First-principles data

We ran DFT-PBEsol on barium manganese trioxide (BaMnO3) (P63mc, no. 186) (-0.75% biaxial strain parallel to (0001)) and found that its cell parameter a is 5.598 Å, its length of lattice vector c is 4.864 Å, its mass density is 6.045 g/cm³, its average nearest-neighbour interatomic distance is 2.078 Å, its distance from barium to the closest atom in its first coordination shell is 2.808 Å and its longest center-to-vertex distance in the Ba coordination polyhedron is 3.506 Å. As measured, unstrained BaMnO3 (P63mc) has a = 5.7, c = 4.816 Å (powder X-ray diffraction). As measured, unstrained BaMnO3 (α, BaNiO3 type, P63mc) has a density of 6.06 g/cm³ (pycnometry).